Within SevenNet-0 (machine-learned potential), NaRbBi₂Te₄ (C2) is found to have an enthalpy of formation of -0.5 eV atom⁻¹.
Within GGA-PBEsol, ZnLaSn (I4/mmm) is found to have an enthalpy of formation of -0.5 eV atom⁻¹.
BaAl₂O₄ (P6₃22) was studied in r²SCAN, where its enthalpy of formation equals -3.3 eV atom⁻¹. When BaAl2O4 (P63) is measured, the formation enthalpy is -2324 kJ/mol (298 K, Kubaschewski's thermochemical tables).
In₂Al₂PSb₂As (Pmm2) was studied in HSE, where its enthalpy of formation equals -0.3 eV atom⁻¹.